Computed values

Crystal	Symmetry	Case	measured	Theory	Remark	Result
tetragonal HfTiZr2O8	I-42m, no. 121	neutral titanium-on-zirconium antisite defect (Ti_Zr), 48-atom simulation cell, with respect to the elemental phases	-	MACE-MPA-0 (machine-learned potential)	-	energy of formation 1.3 eV
rhombohedral WSSe	R3m, no. 160	two-dimensional structure, 2L	WSSe (alloy, P63/mmc): optical gap = 1.77 eV (1 layer, micro-photoluminescence peak)	HSEsol	-	calculated Eg^dir 1.542 eV
ZnCdTi3O8	R3m	-	-	GGA-PBEsol	-	reciprocal of the direction-averaged inverse hole effective mass 1.933 m_0; E_mix (ref. Zn2Ti3O8 and Cd2Ti3O8, both R-3m) 16.55 meV atom⁻¹
Ga3As2Sb	I-4m2	(100) surface, 6.3 Å film	-	PET-OMat-S+D3(BJ) (machine-learned potential)	-	specific surface energy 0.8 J/m^2
tetragonal LiCuS	P4_2/mmc, no. 131	-	-	r2SCAN meta-GGA	-	volume 14 Å3/atom
Ge3Si3N8	R3	-	-	GGA-PBEsol	-	calculated maximum gap around the Fermi energy 3.051 eV; calculated E_gap (HOMO-LUMO) 3.051 eV
monoclinic ZnCdSn2O6	Cm, no. 8	-	-	SCAN	-	formation energy per atom -1.7 eV/atom
trigonal PbAs2O6(11-20) surface	P-31m, no. 162	thickness t = 10.0 Å	-	GGA-PBEsol	doubtful: it includes the strain energy of another functional's geometry	specific surface energy 0.7 J/m^2
rock-salt NbC	Fm-3m, no. 225	-	-	BLYP	-	DOS within ~0.4 eV of EF 0.381 states/eV per atom
δ-HfN	-	-	-	GGA-PBEsol	-	DOS within ~0.2 eV of EF 0.309 states/eV per atom; mean Fermi velocity ⟨vF⟩ 10.83 10⁵ m/s
rhombohedral NiBrI	R3m, no. 160	neutral nickel vacancy (V_Ni), calculated in a cell of 24 atoms	-	PBE+D3(BJ)	-	mean outward relaxation of the nearest neighbours around the defect 0.051 Å; largest displacement magnitude among host-lattice atoms 0.144 Å
HfTiSi4	F222	neutral Si-on-Ti antisite, 36-atom cell, from the pure elements	-	GGA-PBEsol	-	energy of formation 4.1 eV
SnPb3O4	I4mm	-	-	r²SCAN+rVV10	-	formation energy per atom -1.4 eV/atom
rhombohedral SrCaSTe(11-20) surface	R3m, no. 160	thickness t = 11.0 Å	-	HSE06 hybrid DFT	-	electron affinity χ 2.3 eV
GaAl4Sb5	Imm2	(100) surface, 8.7 Å film	-	r2SCAN meta-GGA	-	average nearest-neighbor distance 2.656 Å; film thickness measured between the outermost atomic centers 7.130 Å; shortest nearest-neighbor distance 2.632 Å
monoclinic In2Al2P3As	Cm, no. 8	-	-	GGA-PBEsol	-	volume 23 Å3/atom
tetragonal YSe	I4/mmm, no. 139	chlorine-for-selenium substitution (Cl_Se), 1-in-16 doping, with -2.4% equibiaxial strain parallel to (001)	-	GGA-PBEsol	-	DOS within ~0.4 eV of EF 0.493 states/eV per atom
monoclinic TiNbCu2(100) surface	P2/m, no. 10	thickness t = 9.6 Å	-	GGA-PBEsol	-	average nearest-neighbor distance 2.610 Å; film thickness measured between the outermost atomic centers 7.700 Å; shortest nearest-neighbor distance 2.564 Å
orthorhombic Rb2Ca2Cl5Br	Cmmm, no. 65	-	-	DFT-LDA	-	volume 30 Å3/atom
hexagonal InGaBiI	P6_3mc, no. 186	-	-	GGA-PBE	doubtful	DOS within ~0.2 eV of EF 0.100 states/eV per atom
β-MnO2	P4_2/mnm, no. 136	-	ordered moment = 2.34 μB (rutile, for Mn, neutron scattering)	r2SCAN meta-GGA	-	DOS within ~0.4 eV of EF 0.037 states/eV per atom; maximum atom-resolved spin moment 2.397 Bohr magnetons
orthorhombic NbPS(001) surface	Immm, no. 71	thickness t = 18.0 Å	-	r2SCAN meta-GGA	-	DOS within ~0.2 eV of EF 0.398 states/eV per atom
SnC3O8	C2	Al substituting for C (site 2 of 2), 1 in 6	-	MACE-MPA-0 (machine-learned potential)	-	ΔE_sub -5.6 eV
NbMoS3Se	P3m1	As substituting for Se, 1 in 4	-	PBE+D3(BJ)	-	DOS within ~0.4 eV of EF 0.406 states/eV per atom